First-principles data

- fcc Ir (space group Fm-3m): r²SCAN+rVV10 volume 14.1 Å³/atom; vs expt.: volume = 14.15 Å³/atom (diffraction)
- delta′-LiAl3 (space group Pm-3m): revPBE+D3 volume 15.2 Å³/atom
- CeIn₃ (space group No. 221): AM05 volume 24.7 Å³/atom; vs expt.: volume = 25.80 Å³/atom (diffraction)
- LuAg2 (space group I4/mmm): HSE06+D3 volume 19.3 Å³/atom
- CsCl-type ScAu: PET-OMat (a learned potential that was trained on PBE), at its own relaxed structure and not DFT's volume 19.7 Å³/atom; vs expt.: volume = 19.14 Å³/atom (diffraction)
- Heusler Ru₂TiSn: PET-OMat (a learned potential that was trained on PBE), at its own relaxed structure and not DFT's volume 15.6 Å³/atom
- pyrite-type silicon diphosphide (space group No. 205): revTPSS volume 15.3 Å³/atom; vs expt.: volume = 15.36 Å³/atom (diffraction)
- α-KHF2 (space group I4/mcm): PBE volume 14.3 Å³/atom; vs expt.: volume = 13.68 Å³/atom (diffraction)
- FeGe(OH)₆ (space group No. 1): vdW-DF3-opt2 volume 7.5 Å³/atom
- Cu3PS4 (space group Pmn21): r²SCAN+D4 volume 16.9 Å³/atom; vs expt.: volume = 17.52 Å³/atom (diffraction)
- iron chromite (space group No. 227): r²SCAN volume 10.4 Å³/atom; vs expt.: volume = 10.50 Å³/atom (diffraction)
- manganese orthosilicate (space group No. 62): SCAN volume 11.4 Å³/atom; vs expt.: volume = 11.61 Å³/atom (diffraction)
- weissbergite (thallium antimony sulfide): r²SCAN+D3 volume 26.9 Å³/atom; vs expt.: volume = 26.66 Å³/atom (diffraction)
- tungsten tetraboride (space group No. 194): r²SCAN volume 8.3 Å³/atom
- NaOsO3 (space group Pnma): BLYP volume 11.4 Å³/atom
- Li₂In₂GeS₆ (space group No. 9): MS2 volume 22.8 Å³/atom; vs expt.: volume = 22.29 Å³/atom (296 K, diffraction)
- GdCd₄O(BO₃)₃ (space group No. 8): optB86b-vdW volume 12.1 Å³/atom; vs expt.: volume = 12.04 Å³/atom (293 K, diffraction)
- erlichmanite (osmium disulfide): MS2 volume 14.8 Å³/atom; vs expt.: volume = 14.79 Å³/atom (diffraction)
- La₃Ni (space group No. 62): vdW-DF3-opt2 volume 28.9 Å³/atom
- σ-Ta₂Al: revPBE volume 17.4 Å³/atom
- Sc₂Al (space group No. 194): AM05 volume 20.7 Å³/atom
- NbFeSb (space group F-43m): HSE06+D3 volume 16.3 Å³/atom
- sodium β-alumina (NaAl₁₁O₁₇): MS2 volume 10.5 Å³/atom; vs expt.: volume = 10.53 Å³/atom (diffraction)
- ScAu₂ (space group No. 139): rev-vdW-DF2 volume 18.3 Å³/atom